Computed values

Q: What does DFT (r2SCAN) give for BaSrAg2As2 (P-3m1, no. 164)?
A: The E_form is -0.94 eV atom⁻¹.

Q: What does MACE-MPA-0 (machine-learned potential) give for CaMg2As2O8 (P-3)?
A: The cell volume per atom is 15.3 A^3/atom.

Q: What does hybrid DFT (HSE06) give for TiCuZn (P4mm, no. 99) (same cell size and shape as TiRhZn)?
A: The net spin moment is 0.33 Bohr magnetons per atom.

Q: What does hybrid DFT (HSE06) give for MgCdO2 (R-3m, no. 166)?
A: The theoretical direct gap E_g,dir is 3.418 eV.

Task: estimate the r2SCAN+SOC result for Mg2Ir3Sb (P-3m1, no. 164) (remark: doubtful: the average over energy may be far from the value at the Fermi level itself, and can even change the other way).
Answer: density of states N(E) averaged over approximately E_F ± 0.2 eV 0.430 states/eV per atom

Q: What does DFT-PBEsol give for Li2Cd2BrCl5 (P1, no. 1)?
A: The total (electronic + ionic) dielectric constant is 10.7.

Q: What does DFT-PBEsol give for CdSnO3 (cadmium metastannate) (P21/m, no. 11)?
A: The E_form is -1.41 eV atom⁻¹.

Q: What does HISS give for ZrNi5 (Cmmm, no. 65) (+0.8% uniaxial strain parallel to [010])?
A: The theoretical VBM–CBM gap is 0.00 eV.
Experimentally, unstrained ZrNi5 (AuBe5 type, F-43m) has a band gap of 0 eV (a metal, no gap).

Q: What does SevenNet-l3i5 (machine-learned potential) give for K2AgOI (P4/mmm, no. 123)?
A: The G_VRH is 12.36 GPa, the VRH-averaged elastic modulus E is 31.30 GPa, the elastic constant C11 is 29.90 GPa, the elastic constant C12 is 8.08 GPa, the elastic constant C13 is 14.47 GPa and the elastic constant C33 is 98.81 GPa.

Q: What does optB88-vdW give for 3R-NbS2 (R3m) (-1% biaxial strain in the (0001) plane)?
A: The lowest q = 0 optical phonon frequency ν_opt (minus sign if imaginary) is 211.0 cm⁻¹.

Task: estimate the DFT (r2SCAN) result for InAlSe2 (Cc, no. 9) (remark: doubtful).
Answer: average electron effective mass 0.31 m_e

Task: estimate the PET-OMat-S (machine-learned potential) result for SrRuRhSi2 (I-4m2, no. 119).
Answer: cell volume per atom 18.3 A^3/atom

Q: What does hybrid DFT (HSE06) give for LuSc3GaN5 (R3m, no. 160)?
A: The theoretical VBM–CBM gap is 1.33 eV.

Q: What does DFT-PBEsol give for NbVO5 (Ama2, no. 40) ((001) in-plane biaxial strain of +2.4%)?
A: The cell volume per atom is 20.3 A^3/atom.

Task: estimate the rVV10 result for Ti3SO5 (P31m, no. 157) (remark: doubtful: the cell and its end members may not have kept one structure).
Answer: mixing energy relative to TiS2 and TiO2 in the P-3m1 structure 12.78 meV atom⁻¹

Q: What does hybrid DFT (HSE06) give for RbCu2VS4 (Ama2, no. 40) (under +6.75% shear between [100] and [010]) (remark: doubtful: a label or description may not fit the structure that was computed)?
A: The longest center-to-vertex distance in the Rb coordination polyhedron is 4.515 Å.

Task: estimate the HSE12+SOC result for CdZn3S4 (P-4m2, no. 115).
Answer: lowest q = 0 optical phonon frequency ν_opt (minus sign if imaginary) 59.34 cm⁻¹

Task: estimate the PET-OMat-S+D3(BJ) (machine-learned potential) result for Zn2SiGeSe6 (R3, no. 146) (+1.5% uniaxial strain parallel to [0001]).
Answer: lowest q = 0 optical phonon frequency ν_opt (minus sign if imaginary) 56.95 cm⁻¹

Q: What does DFT (LDA) give for CsBeBrCl2 (Cc) (+2.4% uniaxial strain along [100])?
A: The theoretical VBM–CBM gap is 4.68 eV.

Q: What does DFT (r2SCAN) give for BPO4 (F-43m)?
A: The lowest q = 0 optical phonon frequency ν_opt (minus sign if imaginary) is -191.6 cm⁻¹, the average high-frequency dielectric constant is 2.194, the isotropically averaged refractive index n(λ → ∞) is 1.481 and the birefringence (n_e − n_o) is 0.000.
When BPO4 (I-4) is measured, the size of the birefringence is 0.0052 (at 1014 nm). When BPO4 (quartz type, P3121) is measured, the refractive index is 1.642 (at 589 nm, mean index). When BPO4 (tetragonal I-4) is measured, the electronic permittivity is 2.7 (single crystal, in the basal plane, 300 K, FTIR reflectivity).

Q: What does hybrid DFT (HSE06) give for W3Ta (Pmm2)?
A: The lowest q = 0 optical phonon frequency ν_opt (minus sign if imaginary) is 101.8 cm⁻¹.

Task: estimate the r2SCAN+D3(BJ) result for Mo2SSe2Te (Pm, no. 6) ((001) in-plane biaxial strain of -2%).
Answer: cell volume per atom 20.5 A^3/atom

Q: What does vdW-DF give for HfRuBr6 (P-31m)?
A: The bulk modulus B is 11 GPa.

Q: What does DFT-PBEsol give for Pb4ZnS2Te3 (R3m)?
A: The E_form is -0.24 eV atom⁻¹.

Q: What does RPA@r2SCAN give for AgScGeS4 (I-4, no. 82)?
A: The E_form is -0.93 eV atom⁻¹.

Task: estimate the rSCAN result for TiTaWAl (F-43m, no. 216) (remark: doubtful: the average over energy may be far from the value at the Fermi level itself, and can even change the other way).
Answer: density of states N(E) averaged over approximately E_F ± 0.2 eV 0.374 states/eV per atom

Q: What does PET-MAD-S 1.6+D3(BJ) (machine-learned potential) give for HgCd3S4 (R3m)?
A: The E_form is -0.71 eV atom⁻¹.

Q: What does CHGNet 0.3.0 (machine-learned potential) give for Na2Fe2OSe2 (I4/mmm, no. 139)?
A: The elastic constant C44 is 5.43 GPa, the Voigt-Reuss-Hill Poisson ratio ν_VRH is 0.395, the longitudinal sound velocity v_l (polycrystalline) is 3.919 km s⁻¹, the aggregate shear-wave velocity V_S is 1.631 km s⁻¹ and the elastic Debye temperature θ_D is 208.6 K.
As measured, it has a Debye temperature of 277 K (polycrystal, calorimetric, T^3 term of low-temperature heat capacity).

Task: estimate the MACE-MPA-0 (machine-learned potential) result for Sn5Ge2Si3 (Imm2, no. 44) ((100) in-plane biaxial strain of -1.6%).
Answer: total energy per atom referenced to zero strain 3.865 meV atom⁻¹ and average of the two in-plane principal stresses (tension taken as positive) -1.414 GPa

Task: estimate the HISS result for SrCuO6I (P312, no. 149) (-0.75% uniaxial strain parallel to [1-100]) (remark: without LO-TO splitting).
Answer: highest optical phonon frequency at Γ 781 cm⁻¹

Task: estimate the vdW-DF3-opt1 result for TiAuIn2 (P4/mmm).
Answer: density of states N(E) averaged over approximately E_F ± 0.2 eV 0.563 states/eV per atom and ⟨v_F⟩ 4.187 10⁵ m/s

Q: What does LDA (VWN) give for CoPt7 (Fm-3m, no. 225) (remark: doubtful)?
A: The density of states N(E) averaged over approximately E_F ± 0.2 eV is 1.484 states/eV per atom and the spin polarisation of the electronic states near the Fermi level is -32.56 %.